Calculated properties

When tetragonal Ca2TiZrO6 (P4/mmm) is calculated with DFT-r2SCAN, the volume per atom is 13 A^3/atom.
When Cu2NCl (C2) is calculated with PBE+D3, the average Fermi velocity is 2.187 10⁵ m/s.
When monoclinic Cs2PbSe3 (C2/m) is calculated with CHGNet 0.3.0 (machine-learned potential), the volume per atom is 43 A^3/atom.
We ran DFT-PBE on VNiF (R3m) (-0.75% biaxial strain in the (0001) plane) and found that its volume per atom is 11 A^3/atom.
When Sn (Fd-3m) is measured, the volume is 34.19 Å³/atom (diffraction). When α-Sn (Fd-3m) is calculated with LAK, the volume per atom is 38 A^3/atom.
We ran DFT-PBE on hexagonal K5LiS3 (P-62m) and found that its volume per atom is 32 A^3/atom.
We ran DFT-PBEsol on hexagonal HfAgGe (P-62m) (at 2 GPa) and found that its volume per atom is 17 A^3/atom.
We ran DFT-PBEsol on Ni2InSb (Pmn21) (-2% uniaxial strain along [010]) and found that its electronic DOS in a window of about ±0.2 eV centered on the Fermi energy is 0.345 states/eV per atom, its energy difference ΔE with respect to the unstrained lattice is 1.395 meV atom⁻¹ and its stress along the uniaxial loading direction (positive for tension) is -1.244 GPa.
When Fe3Ge (Pm-3m) is calculated with DFT-r2SCAN (remark: without LO-TO splitting), the highest phonon wavenumber at q = 0 (without LO–TO splitting) is 297 cm-1.
When rhombohedral PbCdSeTe (R3m) (at 3 GPa) is calculated with DFT-r2SCAN, the unit cell dimension a is 4.260 Å, the c lattice constant is 20.82 Å, the mass per unit volume is 8.009 g/cc, the average nearest-neighbour interatomic distance is 2.937 Å, the shortest Se–neighbor distance in the first coordination shell is 2.850 Å and the distance from selenium to the furthest atom in its first coordination sphere is 3.049 Å.
We ran DFT-r2SCAN on In5P4As (R3m) and found that its unit cell dimension a is 4.204 Å, its c lattice constant is 51.50 Å, its mass per unit volume is 4.886 g/cc, its average nearest-neighbour interatomic distance is 2.564 Å, its shortest As–neighbor distance in the first coordination shell is 2.605 Å and its distance from arsenic to the furthest atom in its first coordination sphere is 2.637 Å.
When cubic double perovskite BYNO (-1% biaxial strain in the (111) plane) is calculated with DFT-PBEsol, the lowest zone-center optical phonon frequency (negative if imaginary) is -108.6 cm-1, the orientationally averaged electronic relative permittivity ε_r,∞ is 4.883, the isotropically averaged refractive index n(λ → ∞) is 2.210 and the optical anisotropy Δn (n_e − n_o) is 0.004.
When rhombohedral In2GeGa2Te5 (R3m) (-1.5% biaxial strain in the (0001) plane, other dimensions held) is calculated with PET-OMat-S (machine-learned potential), the energy difference ΔE with respect to the unstrained lattice is 3.888 meV atom⁻¹ and the average in-plane stress (σ_xx + σ_yy)/2 (tensile > 0) is -1.461 GPa.
When tetragonal Mg2Bi (I4/mmm) is calculated with SevenNet-l3i5 (machine-learned potential), the formation energy from the elements is 0.0 eV atom⁻¹.
We ran DFT-PBE on rhombohedral FeCo3S8 (R-3) (-1% biaxial strain in the (0001) plane) and found that its out-of-plane strain ε_⊥ for the (0001) orientation is 0.673 %.
We ran DFT-PBEsol on trigonal Sn3SiGe5C9 (P31m) (-2% biaxial strain in the (0001) plane) and found that its out-of-plane strain ε_⊥ for the (0001) orientation is 0.633 %.
When monoclinic AlNbO4 (C2/m) (-1% uniaxial strain along [001]) is calculated with DFT-PBE, the calculated smallest valence-to-conduction band gap at the same k-point is 3.862 eV.
We ran DFT-PBEsol on HfZrGe2O8 (P2) and found that its calculated smallest valence-to-conduction band gap at the same k-point is 3.644 eV.
When orthorhombic Ag5VO4 (Pmn21) is calculated with PBE+U, the magnetization M is 0.0 μB/atom.
When Sn4SSe2Te (Cm) is calculated with HSE06@PBE (remark: doubtful: the gap is so narrow that the bands may be crossed or inverted), the calculated smallest valence-to-conduction band gap at the same k-point is 0.189 eV.
When Mg2ZrSiO6 (Pmm2) is calculated with DFT (LDA) (remark: doubtful: it includes the strain energy of another functional's geometry), the formation energy from the elements is -3.0 eV atom⁻¹.
When an isolated sheet of tungsten disulfide (WS2) (+2% biaxial strain in its plane) is calculated with GFN1-xTB (tight binding) (remark: without LO-TO splitting), the highest phonon wavenumber at q = 0 (without LO–TO splitting) is 436 cm-1.
When tetragonal Cu2Co2AsSb (P4mm) (+0.75% uniaxial strain along [110]) is calculated with DFT-PBE, the electronic DOS in a window of about ±0.2 eV centered on the Fermi energy is 0.759 states/eV per atom, the spin polarization near the Fermi level is 19.73 %, the maximum local spin moment is 0.270 μB, the energy difference ΔE with respect to the unstrained lattice is 0.217 meV atom⁻¹ and the stress along the uniaxial loading direction (positive for tension) is 0.857 GPa.
We ran PET-OMat-S (machine-learned potential) on B32 LiZn and found that its lowest zone-center optical phonon frequency (negative if imaginary) is 139.3 cm-1.